Computed values

crystal & space group & system & functional & remark & B_0 [GPa] & experiment \\
\hline
Mn3TeO6 & R3 & - & PET-OMat-S (machine-learned potential) & - & 129 & - \\
As2 Ga3 Sb1 & #156 & in the In3As2Sb lattice & r²SCAN & - & 19 & - \\
Co2 Ru1 Si6 & #164 & - & PET-OMat-S (machine-learned potential) & - & 153 & - \\
α-Ti & P63/mmc & - & rev-vdW-DF2 & - & 118 & bulk modulus 105 GPa (hexagonal) \\
TaMoN2 & C2/m & - & PET-MAD-S 1.6 (machine-learned potential) & - & 276 & - \\
Ag1 Co1 Ru2 & #47 & - & MACE-MPA-0 (machine-learned potential) & - & 177 & - \\
In3 Li1 & #221 & - & r²SCAN & - & 40 & - \\
B1 Sn2 Ti6 & #189 & - & PET-OMat-S (machine-learned potential) & - & 115 & - \\
ordered NbAs0.25P0.75 & #9 & ordered, space group Cc, 50% unlike pairs & PET-MAD-S 1.6 (machine-learned potential) & - & 167 & - \\
Cd1 Pd2 & #227 & - & r²SCAN & - & 136 & - \\
Mg3ZnO4 & Cmmm & - & GGA-PBE & - & 155 & - \\
Al1 As2 Ga2 P1 & #44 & - & GGA-PBE & - & 68 & - \\
ε-indium monoselenide & #187 & - & PBEsol+D3(BJ) & - & 36 & InSe (3-layer polytype, R3m): bulk modulus 35 GPa (ultrasonic measurement) \\
ordered ZnS0.4Se0.4Te0.2 & #119 & - & PET-OMat-S (machine-learned potential) & - & 57 & - \\
Ba3 F2 In2 O5 & #139 & - & PET-OMAD-S (machine-learned potential) & - & 92 & - \\
Ca1 O4 Zn3 & #38 & - & MACE-MPA-0 (machine-learned potential) & - & 106 & - \\
zincblende zinc sulfide & #216 & - & CHGNet 0.3.0 (machine-learned potential) & - & 56 & bulk modulus 76.6 GPa (β) \\
ordered GaTe0.25Se0.75 & #156 & - & PET-OMAD-S+D3(BJ) (machine-learned potential) & - & 38 & - \\
Y2MnIrPb2 & P-4m2 & - & PET-OMat-S (machine-learned potential) & - & 70 & - \\
Cu2 Ir1 Pt1 & #160 & - & SevenNet-l3i5 (machine-learned potential) & - & 222 & - \\
ZrVSi2 & P21/m & - & PET-MAD-S 1.6 (machine-learned potential) & - & 151 & - \\
O8 Ta3 W1 & #10 & - & SevenNet-l3i5 (machine-learned potential) & doubtful: it relaxed to a cell whose proportions differ from the given one's by over 8% & 231 & - \\
ordered Al0.25Ga0.75Sb0.25P0.75 & #160 & - & GFN1-xTB (tight binding) & - & 68 & - \\
InGaS2 & R3m & - & optB88-vdW & - & 30 & - \\
ordered Ge0.9Si0.1 & #119 & - & GGA-PBE & - & 60 & - \\
cubic perovskite SrNbO3 & Pm-3m & on the lattice of BaNbO3 & r²SCAN & - & 155 & - \\
WC-type TaC & P-6m2 & - & PET-MAD-S 1.6 (machine-learned potential) & - & 221 & TaC (Fm-3m): bulk modulus 344 GPa (room-temperature experiment of Brown et al. 1966) \\
Mg3 O1 Sn1 & #221 & - & SevenNet-l3i5 (machine-learned potential) & - & 87 & - \\
bcc iron & - & - & GGA-PBEsol & - & 227 & bulk modulus 165 GPa \\
ordered CdSe0.25S0.25Te0.5 & #123 & - & PET-OMat-S (machine-learned potential) & - & 53 & - \\
CoAl2 & I4/mmm & - & r²SCAN & - & 160 & - \\
SnHfSi2O8 & Pmmm & - & MACE-MPA-0 (machine-learned potential) & - & 207 & - \\